{"formula": "monoclinic magnesium zinc oxide Mg5ZnO6", "sg": "P2/m, #10", "xc": "MS2", "remark": "doubtful: it includes the strain energy of another functional's geometry", "energy of formation [eV/atom]": -2.64}
{"formula": "monoclinic ordered Si2.5Ge0.5N4", "sg": "Cc, #9", "case": "(001)-plane biaxial strain: +1%", "xc": "CHGNet 0.3.0 (machine-learned potential)", "energy relative to the unstrained cell [meV/atom]": 2.158, "mean in-plane stress, positive in tension [GPa]": 3.111}
{"formula": "rhombohedral ordered Mg0.5Cd0.5Te", "sg": "R3m, #160", "xc": "mBJ", "calculated band gap [eV]": 2.10}
{"formula": "orthorhombic Hg2Zn3S4Se", "sg": "Imm2, #44", "xc": "mBJ", "mean electron mass [m_e]": 0.21}
{"formula": "rhombohedral intermetallic Ti2PtNiSn2", "sg": "R3m, #160", "case": "at the lattice parameters of Zr2PtNiSn2", "xc": "GW (G₀W₀@PBEsol)", "calculated smallest direct gap [eV]": 1.170}
{"formula": "tetragonal Bi2O2Se (bismuth oxyselenide)", "sg": "I4/mmm, #139", "case": "biaxially strained by +1.6% in the (001) plane, cell otherwise fixed", "xc": "GGA-PBEsol", "energy relative to the unstrained cell [meV/atom]": 6.246, "mean in-plane stress, positive in tension [GPa]": 3.570}
{"formula": "cubic AgTaO3 (silver tantalate)", "sg": "Pm-3m, #221", "xc": "GW (G₀W₀@PBE)", "calculated smallest direct gap [eV]": 3.640}
{"formula": "Hg2ZnSe3", "sg": "C2", "xc": "HSE06@PBE", "calculated smallest direct gap [eV]": 1.389}
{"formula": "hexagonal palladium iridium germanide PdIrGe", "sg": "P63/mmc, #194", "xc": "GGA-PBE", "remark": "doubtful: it includes the strain energy of another functional's geometry", "energy of formation [eV/atom]": -0.05}
{"formula": "tetragonal lead hafnium titanium oxide Pb2HfTiO6", "sg": "P4mm, #99", "xc": "r²SCAN", "remark": "doubtful: it includes the strain energy of another functional's geometry", "energy relative to the Pmm2 structure [meV/atom]": -5.62}
{"formula": "LaPd2Sb2", "sg": "P4/nmm", "case": "+0.5% biaxial strain in the (100) plane", "xc": "r²SCAN", "lattice constant c [Å]": 10.47, "density [g/cm³]": 8.581, "mean distance to the nearest neighbour [Å]": 2.802, "shortest distance from Sb to its first shell of neighbours [Å]": 2.610, "longest distance from Sb to its first shell of neighbours [Å]": 2.700, "strain normal to the (100) plane [%]": -0.701, "lab value": "unstrained LaPd2Sb2 (CaBe2Ge2 type, P4/nmm): a = 4.568, c = 10.266 Å (polycrystal, x-ray diffraction)"}
{"formula": "tetragonal magnesium zinc oxide MgZn2O3", "sg": "I-4m2, #119", "case": "(001)-plane biaxial strain: +1.2%", "xc": "revPBE", "calculated band gap [eV]": 1.41, "lab value": "MgZn2O3 (alloy, P63mc): band gap 3.99 eV (film, optical transmission)"}